Computed values

HfTaC2 in P4/mmm, (110) surface, 6.8 Å film by PBEsol → work function φ 3.4 eV
trigonal CdMgO$_3$Zn in P3m1, No. 156 by PBEsol → unit cell dimension a 3.340 Å, c-axis length 16.45 Å
(1 0 0)-oriented tetragonal AlCo$_2$Ni surface in I4/mmm, No. 139, slab thickness = 7.1 Å by PBE → total magnetic moment per atom 0.8 μB/atom
(1 0 0)-oriented orthorhombic Cu$_2$NiSn surface in Ama2, No. 40, slab thickness = 6.5 Å by PBE → average distance from each atom to its closest neighbor 2.605 Å, vertical distance between the film's topmost and bottommost nuclei 4.792 Å, shortest interatomic distance 2.544 Å
trigonal Ga$_2$SeTe in P-3m1, No. 164, isolated sheet, 4L by PBE+D3(BJ) → EA 4.0 eV
(11-20)-oriented WC-type molybdenum mononitride surface in P-6m2, No. 187, slab thickness = 7.2 Å by PBE → average distance from each atom to its closest neighbor 2.120 Å, vertical distance between the film's topmost and bottommost nuclei 5.611 Å, shortest interatomic distance 2.067 Å
HfO$_3$TeZr, neutral Zr-site vacancy (VZr) in a sheet, 24 atoms per supercell by WC → calculated E$_{gap}$ (HOMO-LUMO) 0.000 eV
YCl in R-3m, sheet, 2 layers by r2SCAN+D3(BJ) → DOS within ~0.2 eV of E$_F$ 1.801 states/eV per atom
MgZnO2 in R3m, (11-20) surface, 4.8 Å film by r2SCAN+rVV10 → calculated bandgap 2.4 eV; vs observed: MgZnO2 (alloy, P63mc): band gap = 4.5 eV (film)
Ti2CN in R-3m, (11-20) surface, 6.0 Å film by MACE-MPA-0 (machine-learned potential) → specific surface energy 3.2 J/m^2
Sc3Cu2AuSi3 in Amm2 by vdW-DF2 → volume per atom 17 Å3/atom
(0 0 1)-oriented B20 nickel monosilicide surface in P2$_1$3, No. 198, slab thickness = 4.5 Å by PBEsol → DOS within ~0.2 eV of E$_F$ 0.328 states/eV per atom
hexagonal cesium manganese iodide in P6$_3$/mmc, No. 194, neutral I-site vacancy (VI), 30-atom cell, chemical potentials of the pure elements by MACE-MPA-0 (machine-learned potential) → formation energy 1.6 eV
(10-10)-oriented trigonal AgCoSb$_2$ surface in P-3m1, No. 164, slab thickness = 10.4 Å by LDA → DOS within ~0.2 eV of E$_F$ 0.627 states/eV per atom
rhombohedral CaCu$_2$Sn$_2$Zr in R3m, No. 160 by PBE → unit cell dimension a 4.479 Å, c-axis length 22.59 Å, mass density 6.294 g/cm³, average distance from each atom to its closest neighbor 2.700 Å, shortest interatomic distance 2.652 Å
trigonal CdMgO$_4$Zn$_2$ in P3m1, No. 156, neutral O-site vacancy (VO) (next to 1 Cd and 3 Zn), 32 atoms per supercell by PBEsol → mean outward relaxation of the nearest neighbours around the defect -0.149 Å, maximum displacement of a host atom from its unrelaxed position 0.446 Å
HfNbW2C3 in No. 160 by PBE → unit cell dimension a 3.143 Å, c-axis length 30.29 Å
monoclinic Br$_5$IRb$_6$ in C2/m, No. 12 by r2SCAN → unit cell dimension a 11.89 Å, unit-cell parameter b 8.376 Å, c-axis length 9.329 Å, mass density 3.919 g/cm³, average distance from each atom to its closest neighbor 3.573 Å, mean I–neighbor distance (8 nearest neighbors) 3.666 Å
monoclinic O$_4$TiV in Cm, No. 8 by PBE → formation enthalpy -2.7 eV per atom
γ-GaSe in R3m, neutral Ga-on-Se antisite (site 1 of 2), 52-atom cell by PBE+D3(BJ) → total magnetization of the cell 0.996 Bohr magnetons, maximum local spin moment 0.106 Bohr magnetons
(11-20)-oriented hexagonal cesium magnesium chloride surface, slab thickness = 7.5 Å by PBEsol → calculated bandgap 5.2 eV; vs observed: bulk CsMgCl3 (P63/mmc): band gap = 8.5 eV
HfPtS2Se2 in Pm by rev-vdW-DF2 (remark: without LO-TO splitting) → ω$_{max}$(Γ) 323 cm-1
low quartz (silica), (0001) surface plane, slab thickness = 9.2 Å by Vashishta (force field) → specific surface energy 0.3 J/m^2; vs observed: SiO2 (quartz, P3121): mean surface energy = 0.78 J/m² (powder)
(1 1 0)-oriented monoclinic Cl$_2$FeH$_4$O$_2$ surface in C2/m, No. 12, slab thickness = 5.8 Å by PBE → maximum local spin moment 3.568 Bohr magnetons
(11-20)-oriented rhombohedral CNZr$_2$ surface in R-3m, No. 166, slab thickness = 6.5 Å by PBEsol → average distance from each atom to its closest neighbor 2.152 Å, vertical distance between the film's topmost and bottommost nuclei 4.801 Å, shortest interatomic distance 2.137 Å
hexagonal boron nitride in P-6m2, No. 187, neutral native N interstitial ($\mathrm{N_{i}}$), 36-atom supercell, N-rich conditions by rev-vdW-DF2 → formation energy 5.1 eV
WMoSe2Te2 in P3m1, Bi substituting for W, under +2.25% of biaxial strain in the (0001) plane, 1 in 4 by PET-OMAD-S (machine-learned potential) (remark: doubtful: it includes the strain energy of another functional's geometry) → substitution energy E$_{sub}$ 3.0 eV
(0 1 0)-oriented monoclinic Cd$_2$MgSeTe$_2$ surface in Cm, No. 8, slab thickness = 4.5 Å by HSE06@PBE → calculated minimum vertical band gap 3.032 eV
(0 0 1)-oriented monoclinic zinc metaphosphate surface in C2/c, No. 15, slab thickness = 4.7 Å by PBE0@PBE → calculated minimum vertical band gap 5.410 eV
monoclinic AlAs$_3$Ga$_2$ in Cc, No. 9 by r2SCAN → calculated bandgap 1.4 eV
Cd3S2Se in P31m by PBEsol → calculated largest gap near E$_F$ 0.797 eV, calculated E$_{gap}$ (HOMO-LUMO) 0.797 eV
HgPb2Sn in Cm by r2SCAN → DOS within ~0.4 eV of E$_F$ 0.467 states/eV per atom